Within LDA, VSnS$_{4}$ (#12) (+0.8% uniaxial strain along [001]) is found to have a volume per atom of 18.6 A^3/atom.
RuCoNiSi$_{6}$ (#156) (+1% uniaxial strain along [11-20]) was studied in PBE, where its volume per atom equals 13.8 A^3/atom.
Co$_{2}$Ni$_{2}$GeSi$_{3}$ (#6) (-1.5% biaxial strain in the (001) plane) was studied in PBEsol, where its density of states within about 0.2 eV of the Fermi energy equals 0.384 states/eV per atom.
Sc$_{3}$Y$_{2}$AlN$_{6}$ (#156) was studied in AM05, where its harmonic average of the effective mass of holes over crystal directions equals 0.480 m0.
Within LDA, V$_{2}$NbN$_{3}$ (#174) (+2.25% biaxial strain in the (0001) plane, other dimensions held) is found to have a density of states within about 0.2 eV of the Fermi energy of 0.271 states/eV per atom, a strain energy of 22.50 meV per atom and an average in-plane stress (σ$_{xx}$ + σ$_{yy}$)/2 (tensile > 0) of 16.20 GPa.
InOF (#70) (-0.75% biaxial strain in the (010) plane) was studied in PET-OMat-S (machine-learned potential), where its strain energy equals 0.853 meV per atom and its average in-plane stress (σ$_{xx}$ + σ$_{yy}$)/2 (tensile > 0) equals -1.378 GPa.
Within PBE, α-Ti is found to have a density of states within about 0.2 eV of the Fermi energy of 1.046 states/eV per atom and an average Fermi velocity of 2.796 10⁵ m/s.
Within PBEsol0, BiScAl2O6 (I-42m) is found to have a calculated direct gap E$_{g}$,dir of 4.439 eV.
Ga$_{3}$AlO$_{6}$ (#155) (R32 order with 50% unlike pairs) was studied in GFN1-xTB (tight binding), where its volume per atom equals 10.3 A^3/atom.
In$_{2}$Ga$_{3}$B$_{3}$N$_{8}$ (#6) was studied in r2SCAN, where its harmonic average of the effective mass of holes over crystal directions equals 0.644 m0.
PF$_{5}$ (#194) (+4.5% shear strain between [1-100] and [0001]) was studied in GLLB-SC, where its calculated band gap equals 12.78 eV.
Within PBEsol, Sc$_{2}$InGaO$_{6}$ (#146) (-3.6% biaxial strain in the (0001) plane) is found to have a cell parameter a of 5.098 Å, a unit-cell parameter c of 14.67 Å, a calculated density of 5.588 g/cm3, a mean distance to the closest neighbouring atom of 1.988 Å, a shortest O–neighbor distance in the first coordination shell of 1.936 Å and a longest center-to-vertex distance in the O coordination polyhedron of 2.262 Å.
Within r2SCAN, zinc-blende AlSb is found to have a volume per atom of 29.4 A^3/atom. Experimentally, it has a volume of 28.86 Å³/atom (diffraction).
SiGe (#119) (+1% uniaxial strain along [110]) was studied in PBEsol, where its volume per atom equals 21.4 A^3/atom.
MnNi2Si (Fm-3m) was studied in PBEsol, where its volume per atom equals 11.1 A^3/atom.
Within PBE, MgZn (P63/mmc) is found to have a volume per atom of 18.2 A^3/atom.
WMoSe2Te2 (P21/m) (+1.6% biaxial strain in the (001) plane) was studied in PBE+D3(BJ), where its cell parameter a equals 6.189 Å, its cell parameter along the b axis equals 3.417 Å, its unit-cell parameter c equals 13.17 Å, its calculated density equals 8.324 g/cm3, its mean distance to the closest neighbouring atom equals 2.631 Å and its shortest Se–neighbor distance in the first coordination shell equals 2.523 Å.
Within PBEsol, VOSe (#31) is found to have a formation energy of -1.34 eV/atom.
Ga$_{5}$AlP$_{5}$Sb (#156) was studied in r2SCAN, where its second-order elastic constant C$_{44}$ equals 39.98 GPa.
InBAlN$_{3}$ (#8) was studied in PET-OMAD-S (machine-learned potential), where its formation energy equals -0.58 eV/atom.
Cd$_{3}$Y$_{2}$Al$_{3}$ (#187) was studied in LDA, where its density of states within about 0.2 eV of the Fermi energy equals 0.561 states/eV per atom.
Within PBEsol, NaCl-type LiH (-1% biaxial strain in the (111) plane) is found to have a strain energy of 0.812 meV per atom and an average in-plane stress (σ$_{xx}$ + σ$_{yy}$)/2 (tensile > 0) of -1.119 GPa.
Within PBEsol, PbHgTe$_{2}$ (#166) (at 1 GPa) is found to have a calculated band gap of 0.00 eV.
CuH (#186) (+2% biaxial strain in the (10-10) plane) was studied in WC, where its calculated band gap equals 0.39 eV.